DFT results

Calculations on Zr4S2Se5Te (P3m1, #156) with LDA (VWN) yield a density of states within about 0.4 eV of the Fermi energy of 0.210 states/eV per atom.
With N12, we obtain for VAu (P4/nmm, #129) a density of states within about 0.2 eV of the Fermi energy of 1.100 states/eV per atom, a ⟨v_F⟩ of 2.855 10⁵ m/s and a highest spin magnetic moment among all atomic sites of 0.000 Bohr magnetons.
With PET-MAD-S 1.6 (machine-learned potential), we obtain for MgHgZnSe3 (P3m1, #156) (-3% (11-20) biaxial strain, out-of-plane dimension fixed) a total energy per atom referenced to zero strain of 17.76 meV/atom and an average in-plane stress (tensile positive) of -3.844 GPa.
Measurements on LaCuO3 (R-3c) find a volume of 11.54 Å³/atom (diffraction). Calculations on LaCuO3 (R-3c, #167) with PET-OMat-S (machine-learned potential) yield an average volume per atom of 11.8 Å³ per atom.
Calculations on LaMo2Sn2C (P4/mmm, #123) with r2SCAN+SOC yield an average volume per atom of 19.4 Å³ per atom.
Calculations on Mg3ZnSe4 (Amm2) (-1% biaxial strain in the (010) plane) with HSE06+BSE yield a n at 589 nm including e–h interaction of 2.457.
Calculations on NH4At (Imm2, #44) (+1% (001) biaxial strain) with GGA-PBEsol yield a total energy per atom referenced to zero strain of 0.208 meV/atom and an average in-plane stress (tensile positive) of 0.205 GPa.
With GGA-PBEsol, we obtain for La2Pd2SnAs (P-6m2, #187) an E_form of -1.04 eV atom⁻¹.
Experimentally, Au (Fm-3m) has a volume of 16.88 Å³/atom (293 K, diffraction). With HSE, we obtain for gold (Fm-3m, #225) an average volume per atom of 17.6 Å³ per atom.
Calculations on Mg3ZnO4 (P-43m) with PET-OMAD-S (machine-learned potential) yield a κ_l,avg (300 K) of 36.24 W/mK and a direction-averaged lattice contribution to the thermal conductivity at 300 K with every element isotopically pure of 39.24 W/mK.
With N12, we obtain for RbZnAs (P4/nmm, #129) a Hill shear modulus of 13.38 GPa, a Hill-averaged Young's modulus of 30.90 GPa, a C11 of 60.53 GPa, a C12 of 11.40 GPa, a C13 of 7.92 GPa and a C33 of 9.33 GPa.
With HSE, we obtain for SrPb5Te6 (C2/m, #12) (pressurized to 1.5 GPa) (remark: without LO-TO splitting) a highest Γ-point phonon frequency of 131 cm^-1.